How well do first-principles methods describe C3H8MnN2O6 (Pna21)?

Volume
- expt.: 10.25 Å³/atom (200 K, diffraction)
- expt.: 10.21 Å³/atom (110 K, diffraction)
- calculated, r2SCAN+U+rVV10: 9.94 Å³/atom